Simulation summary

Formula  Symmetry  System  Theory  Remark  Result  measured
β-lithium orthophosphate  Pmn21  Mg-for-Li substitution (Mg_Li) (site 1 of 2), 1/12 substitution  GGA-PBE  -  substitution energy E_sub 2.75 eV  -
carborundum (SiC)  P63/mmc  (11-20) facet, t_film = 4.3 Å  GGA-PBEsol  -  mean distance to the closest neighbouring atom 1.892 Å; vertical distance between the film's topmost and bottommost nuclei 3.022 Å; minimum nearest-neighbour distance 1.862 Å  -
Ti2WSi6  C2/m  (001) facet, t_film = 9.1 Å  GGA-PBE  -  calculated bandgap energy 0.00 eV  -
ordered Cd0.5Hg0.5S0.5Te0.5  P3m1  (11-20) facet, t_film = 8.7 Å  RPBE  doubtful: it includes the strain energy of another functional's geometry  specific surface energy -0.01 J m⁻²  -
BaSrTi2O6  P4mm  -  GGA-PBE  -  lattice constant a 3.962 Å; length of lattice vector c 8.191 Å  -
ordered AlP0.5Sb0.5  R3m  neutral P on the Al site (P_Al) (next to 3 P and 1 Sb), 28-atom simulation cell, with respect to the elemental phases  PET-MAD-S 1.6 (machine-learned potential)  -  E_form 2.84 eV  -
L12 Fe3Ni  Pm-3m  (111) facet, t_film = 8.1 Å  GGA-PBEsol  -  magnetic moment per atom 1.96 μB per atom  -
ordered Zr0.5Ti0.5N  P4/mmm  (110) facet, t_film = 11.0 Å  PET-OMat-S (machine-learned potential)  -  specific surface energy 1.08 J m⁻²  -
LaGa2  -  film with its surfaces parallel to the (10-11) planes, t ≈ 9 Å, outermost Ga atoms replaced with Pd  GGA-PBE  -  workfunction 3.44 eV  -
ordered Si0.5Ge0.5  R-3m  -  GGA-PBE  -  lattice constant a 3.971 Å; length of lattice vector c 19.42 Å  -
ordered Mg0.5Zn0.5S0.75Se0.25  P3m1  (11-20) facet, t_film = 9.8 Å  WC  -  calculated smallest valence-to-conduction band gap at the same k-point 2.664 eV  -
ordered SrHf0.5Zr0.5O3  I4/m  N-for-O substitution (N_O) (2-fold site), 1/18 substitution  SevenNet-l3i5+D3(BJ) (machine-learned potential)  -  substitution energy E_sub 5.18 eV  -
ZrSSe  P3m1  ultrathin sheet, 1-layer slab  HSE06@PBE  doubtful  electron affinity (EA) 4.70 eV  -
InGaAlAs3  Cm  neutral As monovacancy (V_As) (next to 2 Al, 1 Ga and 1 In), supercell size: 36 atoms  DFT-LDA  -  calculated maximum bandgap in the neighbourhood of the Fermi energy 0.431 eV; calculated energy gap between occupied and unoccupied states 0.000 eV  -
L12 AuCu3  Pm-3m  -  revPBE  -  volume 13.9 A^3/atom  volume = 13.08 Å³/atom (diffraction)
Ag2F  P-3m1  (10-10) surface, 5.0 Å film  GGA-PBE  -  workfunction 5.90 eV  -
Ni2Pt4Si3  Amm2  -  GGA-PBEsol  doubtful: the cell and its end members may not have kept one structure  mixing enthalpy with respect to P-62m Pt2Si and P-62m Ni2Si 22.59 meV per atom  -
β-GaSe  P63/mmc  sheet, 3 layers  HSE06@PBE  -  calculated smallest valence-to-conduction band gap at the same k-point 2.144 eV  bulk GaSe (P63/mmc): smallest direct gap = 1.97 eV (powder, diffuse reflectance)
aluminum orthophosphate (AlPO4)  I-4  neutral P monovacancy (V_P), biaxial ε∥ = -1% on (001), 48 atoms/cell  WC  -  total magnetic moment per cell 5 μB; highest spin moment of any atom 0.756 μB  -
nickel(II) chromate (NiCrO4)  C2/m  ultrathin sheet, thickness of 2 layers  DFT-LDA  -  workfunction 7.52 eV  -
SnSi4C3Ge2  Cm  Al-for-Si substitution (Al_Si) (site 4 of 4), 1/12 substitution  PET-OMAD-S (machine-learned potential)  -  substitution energy E_sub 0.20 eV  -
WSeTe  P-6m2  P-for-Se substitution (P_Se), 1/8 substitution  rev-vdW-DF2  -  lattice constant a 3.420 Å; length of lattice vector c 13.39 Å; average distance from the dopant site to its 3 nearest neighbors 2.440 Å; relative change in volume per atom -1.327 %  -
ordered Si1.5Ge1.5N4  R-3m  -  revPBE+D3  -  CBM effective mass 0.35 m_0  -
BaPt2S3  P41212  neutral Ba monovacancy (V_Ba), supercell size: 24 atoms  GGA-PBE  doubtful  total magnetic moment per cell 0.281 μB; highest spin moment of any atom 0.029 μB  -